Within HSE06 hybrid DFT, the (001) surface plane of orthorhombic AuIn (Cmcm, No. 63) (thickness t = 10.7 Å) is found to have a theoretical bandgap energy of 0.0 eV. Experiment gives bulk AuIn (phase not stated) a band gap of 0 eV (a metal, no gap). tetragonal CoNi3 (I4/mmm, No. 139) was studied in r2SCAN meta-GGA, where its a-axis length equals 3.466 Å, its unit-cell parameter c equals 14.09 Å, its D_calc equals 9.218 g/cm³, its average nearest-neighbour interatomic distance equals 2.451 Å and its mean interatomic distance between cobalt and its 12 nearest neighbouring atoms equals 2.465 Å. Within HSE06 hybrid DFT, a neutral vacant O site (Va_O) (site 7 of 8) in zeta-vanadium pentoxide (42-atom host supercell) (remark: doubtful: a hybrid seldom loses a moment, so this one has probably kept a false state from its start) is found to have a theoretical largest eigenvalue gap in the neighborhood of the Fermi level of 1.272 eV, a theoretical ε(lowest unoccupied) − ε(highest occupied) of 0.941 eV, a total spin magnetic moment of the cell of 0.000 Bohr magnetons and a highest spin magnetic moment among all atomic sites of 0.922 Bohr magnetons. In experiments on undoped V2O5 (Pmmn), the band gap is 2.2 eV (indirect). Within DFT-LDA, the (110) surface plane of thortveitite-type manganese pyroarsenate (thickness t = 15.7 Å) (remark: not the ground state) is found to have a highest spin magnetic moment among all atomic sites of 4.766 Bohr magnetons. monoclinic CoRuNi4Cu6 (Cm, No. 8) was studied in PBEsol+DMFT, where its theoretical bandgap energy equals 0.0 eV. Within DFT-LDA, neutral Ge on the Ir site (GeIr) (site 1 of 3) in tetragonal La2Ir4ZnGe3 (P-4m2, No. 115) (30-atom host supercell) is found to have an electronic DOS in a window of about ±0.4 eV centered on the Fermi energy of 0.573 states/eV per atom. hexagonal MgNi (P63/mmc, No. 194) was studied in r2SCAN meta-GGA, where its a-axis length equals 4.994 Å and its unit-cell parameter c equals 7.922 Å. trigonal PtTe2 (platinum ditelluride) (P-3m1, No. 164) was studied in r2SCAN meta-GGA, where its a-axis length equals 4.045 Å and its unit-cell parameter c equals 5.536 Å. Measurements on PtTe2 (P-3m1) find a = 4.026, c = 5.223 Å (trigonal 1T, single crystal, single-crystal X-ray diffraction). Within HSE06 hybrid DFT, Cu incorporated on the Ni sublattice (CuNi) in cubic PdNi4In (F-43m, No. 216) (6.25% Cu-doped) is found to have an electronic DOS in a window of about ±0.4 eV centered on the Fermi energy of 0.599 states/eV per atom. Within DFT (PBEsol), tetragonal Pb2CdS2Se (I4/mmm, No. 139) is found to have an elastic constant C33 of 130.6 GPa, an elastic constant C44 of 12.13 GPa and a Voigt-Reuss-Hill Poisson ratio ν_VRH of 0.314. Within optB88-vdW, neutral Cu on the Pt site (CuPt) (6-fold site) in monoclinic Ca3Pt7Cu2 (C2/m, No. 12) (36-atom host supercell) is found to have an electronic DOS in a window of about ±0.4 eV centered on the Fermi energy of 0.505 states/eV per atom. Neutral Pd on the Mg site (PdMg) in tetragonal Mg2ScPd3 (P4/mmm, No. 123) (24-atom cell, μ_i = μ_i(pure element)) was studied in r2SCAN meta-GGA, where its defect formation energy equals 0.6 eV.